DFT results

[r²SCAN] protoenstatite (magnesium metasilicate): computed Eg = 5.5 eV [experimental value: MgSiO3 (enstatite, Pbca): band gap = 8.8 eV (300 K, normal-incidence specular reflectance)]
[HSE06] Ba2WS4Cl2 (C2): computed Eg = 2.4 eV
[r²SCAN] Ca4Al6O12S (I-43m): computed Eg = 4.2 eV
[r²SCAN] LiHf(CN2)N (R-3m): computed Eg = 3.0 eV
[HSE06] TlScTe2 (R-3m): computed Eg = 0.5 eV
[HSE06+D3] MgGeI4 (C2/m): computed Eg = 2.9 eV
[HSE06] CsYBe4N4 (P4/nbm): computed Eg = 2.4 eV
[r²SCAN] LaTcSi (Pnma): computed Eg = 0.0 eV
[r²SCAN] gamma-BiBO (P2_1/c): computed Eg = 4.0 eV [experimental value: BiB3O6 (C2): band gap = 4.55 eV (single crystal)]
[DD-r2SCANH with spin-orbit coupling] CsAlSiO4 (F-43m): computed Eg = 8.9 eV
[PBE] D022 hafnium trialuminide (I4/mmm): computed Eg = 0.0 eV
[r²SCAN] CsPt2P2 (C2/m): computed Eg = 0.0 eV
[r²SCAN] hexagonal Li2O2 (P63/mmc): computed Eg = 2.8 eV [experimental value: optical gap = 3.0 eV (powder, 295 K, UV/Vis diffuse reflectance)]
[r²SCAN] CaW2Al4 (I4/mmm): computed Eg = 0.0 eV
[HSE06+D3] BiMoO4Cl (C2/m): computed Eg = 2.5 eV
[r²SCAN] ThPa9 (P4/nmm): computed Eg = 0.0 eV
[DD-r2SCANH with spin-orbit coupling] orthorhombic LaScO3 (Pnma): computed Eg = 6.6 eV [experimental value: band gap = 6.0 eV (onset of optical conductivity)]
[HSE06] InAlSiSe4 (I222): computed Eg = 3.0 eV
[DD-r2SCANH with spin-orbit coupling] yttrium oxychloride (YOCl) (R-3m): computed Eg = 7.3 eV
[r²SCAN] LuZrF7 (P-421m): computed Eg = 6.3 eV
[r2SCAN+rVV10] Hf2CS2 (R3m), no spin: computed Eg = 0.0 eV
[HSE06] cesium tetrachloropalladate(II) (Cs2PdCl4) (P4/mmm): computed Eg = 3.4 eV
[r2SCAN+rVV10] KLi2TaTe4 (I-42m): computed Eg = 1.1 eV
[r2SCAN+rVV10] cubic double perovskite Sr2AlSbO6: computed Eg = 3.2 eV
[HSE06] CsBePO4 (P63mc): computed Eg = 7.4 eV
[r²SCAN] calcium hydride fluoride (CaHF) (P4_2/mmc): computed Eg = 4.1 eV
[HSE06] alpha-lithium aluminum oxide: computed Eg = 8.4 eV
[HSE06] tetragonal PTO (P4mm): computed Eg = 3.0 eV
[HSE06] thallium(I) tetrafluoroborate (TlBF4) (Pnma): computed Eg = 6.8 eV
[r²SCAN] OsIr2B2 (I4/mmm): computed Eg = 0.0 eV
[r2SCAN+rVV10] Cu2Al2SeS3 (Pm): computed Eg = 1.9 eV
[r2SCAN+rVV10] TlYO2Br2 (Immm): computed Eg = 1.2 eV